| crystal | space group | system | method | remark | result | lab value |
|---|---|---|---|---|---|---|
| platinum diantimonide | Fm-3m | - | WC | - | formation energy -0.27 eV/atom | PtSb2 (Pa-3): formation enthalpy = -161 kJ/mol (at 298 K, by direct synthesis calorimetry) |
| BaPd2Sn | R-3m | - | DFT (PBEsol) | - | density of states within about 0.2 eV of the Fermi level 0.602 states/eV per atom; mean Fermi velocity 5.885 10⁵ m/s; shear modulus (Hill average) 24.13 GPa; Young's modulus (Hill average) 63.79 GPa; elastic constant C11 128.5 GPa; elastic constant C12 58.48 GPa | - |
| LiTaOsSi | F-43m | - | DFT (PBEsol) | - | hole mass (harmonic mean over directions) 0.496 m_e; shear modulus (Hill average) 102.4 GPa; Young's modulus (Hill average) 265.1 GPa; elastic constant C11 297.4 GPa; elastic constant C12 174.7 GPa | - |
| AlB<sub>6</sub>N<sub>4</sub>P<sub>3</sub> | R3m | - | vdW-DF-cx | - | theoretical band gap 0.00 eV | - |
| Li<sub>2</sub>Ga<sub>2</sub>S<sub>3</sub>Se | C2 | +6.75% shear strain between [001] and [010] | DD-r²SCANH | - | theoretical band gap 4.63 eV | - |
| defect zinc-blende Si<sub>3</sub>P<sub>4</sub> | - | +1.5% biaxial strain in the (110) plane, other dimensions held | DFT (PBEsol) | doubtful: the gap is so narrow that the bands may be crossed or inverted | theoretical band gap 0.14 eV | - |
| Ba<sub>2</sub>RuCdO<sub>6</sub> | C2/m | - | DFT (PBEsol) | - | net magnetic moment 0.20 μB/atom | - |
| Pb5SnSe3Te3 | P3m1 | - | HSE06 hybrid DFT | - | lowest optical phonon at the zone centre (negative if imaginary) -35.66 cm⁻¹ | - |